Calculated properties

Crystal; Symmetry; System; Method; Remark; Result; experiment
ScAlGa; I4/mmm; -; DFT-PBEsol; -; average volume per atom 17.9 A^3/atom; -
PbTiO3 (lead titanium oxide); P21/m, no. 11; (100) plane strained biaxially by -1.5%; DFT-r2SCAN; -; average volume per atom 15.0 A^3/atom; unstrained PbTiO3 (P4mm): volume 12.68 Å³/atom (298 K, diffraction)
AlIn2As3 (aluminum indium arsenide); P6322, no. 182; -; HISS; -; bulk elastic modulus 83 GPa; -
Ba2SrMgS4 (barium strontium magnesium sulfide); P2/m, no. 10; -; MACE-MPA-0 (machine-learned potential); without LO-TO splitting; maximum zone-center phonon frequency (no LO-TO splitting) 252 cm-1; -
Ag4Pt2GaGe (silver platinum gallium germanide); P-6m2, no. 187; -; SevenNet-l3i5 (machine-learned potential); -; ΔHf -0.21 eV atom⁻¹; -
ordered BaAgI0.5Br2.5; Cm, no. 8; -; PET-OMat-S (machine-learned potential); -; average volume per atom 36.7 A^3/atom; -
TiSi3C4; P3m1; -; DFT-r2SCAN; -; ΔHf -0.28 eV atom⁻¹; -
Ba-Mg-Al compound BaMgAl; I4/mmm, no. 139; under uniaxial strain of +1% in the [110] direction; DFT-r2SCAN; -; "N(E) within ~0.2 eV of EF 0.643 states/eV per atom; energy relative to the unstrained structure 0.533 meV/atom; uniaxial stress (+ tensile, − compressive) 0.473 GPa"; -
Ba2Ca2Ag4As3P; Cm; -; PET-MAD-S 1.6 (machine-learned potential); -; "polycrystalline shear wave velocity 2.323 km/s; Debye temperature from elastic constants 264.6 K"; -
ordered CaSn0.5Ge0.5Se2; P2/m, no. 10; -2.25% (001) biaxial strain, out-of-plane dimension fixed; DFT-r2SCAN; doubtful; "one-third of the trace of the high-frequency dielectric tensor 9.328; zero-frequency electronic refractive index (directional average) 3.054"; -
ordered Hf0.5Zr0.5H2; P4/mmm, no. 123; -; PET-OMAD-S (machine-learned potential); -; bulk elastic modulus 145 GPa; -
Ag3PdNi; P2/m; -; DFT-HSE06; doubtful; net spin moment 0.20 μ_B/atom; -
CoFe3Cu; P2/m; -; EAM (force field); -; bulk elastic modulus 132 GPa; -
AlBNP; Pmc21, no. 26; -; vdW-DF2; -; average volume per atom 12.1 A^3/atom; -
LaSc2Ga2; I4/mmm; -; DFT-PBEsol; -; ΔHf -0.51 eV atom⁻¹; -
NaLaHf2O6; R3; -; MS1; -; average volume per atom 13.2 A^3/atom; -
SiGe4C; P3m1, no. 156; under 6 GPa pressure; r2SCAN+D3(BJ); -; N(E) within ~0.2 eV of EF 0.071 states/eV per atom; -
CsRb2SbF6; R3; -; PBEsol+D3; -; ΔHf -2.81 eV atom⁻¹; -
Lu2AsTe; R3m, no. 160; -; DFT-r2SCAN; -; "ab-plane electron-phonon resistivity at 300 K 33.88 μΩ·cm; 300 K lattice-scattering resistivity along c 202.4 μΩ·cm; e-ph coupling constant 0.376; electron mean free path λ (300 K) 4.983 nm"; -
Ca-Mg-Y compound Ca2MgY; P4mm, no. 99; -; DFT-PBEsol; -; "directionally averaged resistivity–mean free path product 16.33 10⁻¹⁶ Ω m²; basal-plane ρλ 15.70 10⁻¹⁶ Ω m²; ρλ along the c-axis 17.75 10⁻¹⁶ Ω m²; ν_VRH 0.278; isotropic aggregate VP 4.220 km/s; polycrystalline shear wave velocity 2.339 km/s"; -
Ga2Al2BN5; Imm2, no. 44; -; DFT-HSE06; -; average volume per atom 9.8 A^3/atom; -
Y2InAlN4; P3m1; -; DFT (LDA); -; average volume per atom 14.9 A^3/atom; -
ordered LiNbSe1.5Te0.5; P3m1, no. 156; -; MACE-MPA-0 (machine-learned potential); -; "isotropic shear modulus μ (Hill approximation) 46.55 GPa; Young's modulus (Voigt–Reuss–Hill average) 114.6 GPa; elastic stiffness coefficient c11 161.3 GPa; elastic stiffness coefficient c12 56.15 GPa; elastic stiffness coefficient c13 33.07 GPa; elastic stiffness coefficient c33 98.96 GPa"; -
La4N2S3; C2/c, no. 15; under uniaxial strain of -3% in the [010] direction; DFT-r2SCAN; -; "energy relative to the unstrained structure 7.471 meV/atom; uniaxial stress (+ tensile, − compressive) -3.217 GPa"; -
Sc-Ag compound ScAg; Cmcm, no. 63; -; PET-OMAD-S (machine-learned potential); -; average volume per atom 19.8 A^3/atom; ScAg (Pm-3m): volume 19.86 Å³/atom (diffraction)
Li-Y-Au-In compound LiYAuIn; F-43m, no. 216; -; DFT-r2SCAN; -; "density ρ 8.525 g/cm3; ⟨dNN⟩ 2.954 Å; a-axis length 6.823 Å; In-site bond length averaged over the 8 nearest neighbours 2.954 Å"; -
Th3P4-type Ti3N4; I-43d, no. 220; -; GW (G0W0 from r2SCAN); -; calculated direct gap Eg,dir 0.863 eV; -
β-Cu2HgI4; I-42m, no. 121; -; DSH; -; calculated direct gap Eg,dir 2.812 eV; Cu2HgI4 (I-42m): band gap 1.96 eV (film, optical measurement)
La2RuCuZn4; Amm2; -; DFT-HSE06; -; ΔHf -0.34 eV atom⁻¹; -
Sr2Ge (strontium germanide); Fm-3m, no. 225; under uniaxial strain of -0.5% in the [111] direction; DFT-r2SCAN; -; average volume per atom 37.2 A^3/atom; unstrained Sr2Ge (Pnma): volume 33.67 Å³/atom (diffraction)
Ga3Al3TeSe2S3; P31m, no. 157; (0001) plane strained biaxially by -1%; DSH+SOC; -; calculated bandgap energy 2.32 eV; -
AuAgF6 (gold silver fluoride); R-3, no. 148; -; DFT-PBEsol; doubtful: two programs disagree under PBEsol; "hole conductivity effective mass (directional harmonic mean) 0.451 m₀; ν_VRH 0.278; isotropic aggregate VP 2.192 km/s; polycrystalline shear wave velocity 1.216 km/s; Debye temperature from elastic constants 157.3 K"; -